Cu16Se3S5 in Pm, #6 | HSE06 | calculated minimum direct band gap: 0.86 eV
tetragonal SrHfO3 in I4/mcm | HSE06 | calculated minimum direct band gap: 5.78 eV; vs observed: SrHfO3 (Pnma): band gap = 6.1 eV (film, spectroscopic ellipsometry)
double perovskite LiLa2TaO6 | HSE06 | calculated minimum direct band gap: 5.64 eV
HeY2Si2O7 in C2 | r²SCAN | calculated minimum direct band gap: 5.75 eV
Mg2Ge3As2Te in P-4m2 | HSE06 | calculated minimum direct band gap: 0.28 eV
Mg4ZnS5 in I4/m, #87 | HSE06 | calculated minimum direct band gap: 3.24 eV
Mg2HfTiO6 in R-3, #148 | r2SCAN+U | calculated minimum direct band gap: 4.13 eV | calculated E_g^SOC: 4.10 eV
Ac2GaN3 in C2/c | HSE06 | calculated minimum direct band gap: 2.73 eV | calculated E_g^SOC: 2.58 eV